Computed values

[GGA-PBEsol] MoAg8 (I4/mmm): bulk modulus = 115 GPa
[DFT-LDA] tetragonal Al2InMn (I4/mmm): density of states within about 0.2 eV of the Fermi level = 0.560 states/eV per atom, mean Fermi velocity = 3.883 10⁵ m/s, spin polarisation near the Fermi level = 22.60 %, largest spin moment on one atom = 2.548 μB
[PET-MAD-S 1.6 (machine-learned potential)] rhombohedral WSiC2 (R3m): formation energy = 0.2 eV per atom
[GGA-PBEsol] tetragonal Al2CTe (I-42d) (remark: doubtful): static dielectric constant = 14
[r²SCAN] stannite SnZnCu2Se4, -2.4% uniaxial strain along [110]: energy relative to the unstrained cell = 3.169 meV/atom, uniaxial stress, positive in tension = -1.849 GPa
[rVV10] monoclinic ordered SnS1.25Se0.75 (Pm) (remark: without LO-TO splitting): highest zone-center phonon frequency = 305 cm⁻¹
[r²SCAN] tetragonal PdO: volume = 13 Å³ per atom [experiment: volume 12.23 Å³/atom (diffraction)]
[r²SCAN] cubic CoRuSc2 (Fm-3m): formation energy = -0.4 eV per atom
[GGA-PBEsol] Sr4As (Pm-3m): resistivity times mean free path, ρλ (mean over directions) = 27.43 10⁻¹⁶ Ω m², Poisson's ratio (Hill average) = 0.267, longitudinal speed of sound in a polycrystal = 3.482 km/s, transverse speed of sound in a polycrystal = 1.962 km/s, elastic Debye temperature = 182.2 K
[rVV10] H2BiSbS4 (Cm) (remark: doubtful): hole mass (harmonic mean over directions) = 0.536 m_e
[r²SCAN] tetragonal CdAg2SiTe4 (I-42m): volume = 32 Å³ per atom
[GGA-PBEsol] cubic Y3MgN (Pm-3m), -3% biaxial strain in the (001) plane: theoretical band gap = 0.0 eV
[HSEsol] monoclinic NbCa2N3 (C2/c): lowest optical phonon at the zone centre (negative if imaginary) = 72.51 cm⁻¹
[GAM] orthorhombic CrSi2 (Fddd): volume = 11 Å³ per atom [experiment: CrSi2 (P6422): volume 12.02 Å³/atom (diffraction)]
[GGA-PBEsol] PtAg5 (P-6m2): elastic constant C33 = 236.8 GPa, elastic constant C44 = 32.72 GPa, Drude plasma energy (mean over directions) = 7.612 eV, Drude plasma energy (in the basal plane) = 8.296 eV, Drude plasma energy (along c) = 6.014 eV, resistivity times mean free path, ρλ (mean over directions) = 9.168 10⁻¹⁶ Ω m²
[rVV10] rhombohedral ZnSnS2 (R3m), at 1 GPa (remark: without LO-TO splitting): highest zone-center phonon frequency = 341 cm⁻¹